LuC2 (space group C2/c), on the lattice of GdC2 by r2SCAN => DOS near E_F (about ±0.2 eV) 0.278 states/eV per atom
trigonal CsInMo2O8 (space group P-3m1), -1.2% axial strain in the [11-20] direction by HSE06 => strain averaged over the two transverse directions 0.491 %
tetragonal CoPtNi2 (space group I-4m2) by EAM (force field) => elastic stiffness coefficient c44 96.92 GPa, Poisson's ratio from the Hill-averaged bulk and shear moduli 0.358, polycrystalline longitudinal elastic wave velocity v_l 4.630 km s⁻¹, polycrystalline transverse sound velocity 2.175 km s⁻¹, Debye characteristic temperature from elastic data 321.9 K
trigonal Ti2SnS3Se3 (space group P3m1), -0.5% axial strain in the [1-100] direction by rev-vdW-DF2 => DOS near E_F (about ±0.2 eV) 0.202 states/eV per atom, energy relative to the unstrained structure 0.231 meV/atom, tension-positive uniaxial stress -0.550 GPa
trigonal Zr2N2Te (space group P-3m1), +0.75% axial strain in the [11-20] direction by PBEsol => DOS near E_F (about ±0.2 eV) 0.137 states/eV per atom, energy relative to the unstrained structure 0.468 meV/atom, tension-positive uniaxial stress 1.258 GPa
rhombohedral HgZnSSe (space group R3m) by PET-MAD-S 1.6+D3(BJ) (machine-learned potential) => volume per atom 23.9 Å3/atom
Cu2CdSnTe4 (space group I-42m), +3% uniaxial strain along [110] by PBEsol => energy relative to the unstrained structure 4.256 meV/atom, tension-positive uniaxial stress 1.585 GPa
monoclinic C6H9N3S2 (space group P21), (001) in-plane biaxial strain of +3%, no out-of-plane cell relaxation by DD-r2SCANH => theoretical E_g^dir 4.328 eV
cubic YbCu2 (space group Fd-3m) by r2SCAN-L => volume per atom 16.3 Å3/atom [expt.: YbCu2 (Imma): volume = 18.22 Å³/atom (diffraction)]
CaLaGaSn (space group Amm2) by PBEsol => E_form -0.68 eV/atom
Ta3Cr5 (space group P4/mmm) by MACE-MPA-0 (machine-learned potential) => bulk elastic modulus 234 GPa
orthorhombic La4Au3Pb (space group Pmm2) by HSE06 => DOS near E_F (about ±0.2 eV) 0.768 states/eV per atom, Voigt–Reuss–Hill shear modulus 14.15 GPa, E_VRH 39.40 GPa, Poisson's ratio from the Hill-averaged bulk and shear moduli 0.392, polycrystalline longitudinal elastic wave velocity v_l 2.888 km s⁻¹, polycrystalline transverse sound velocity 1.218 km s⁻¹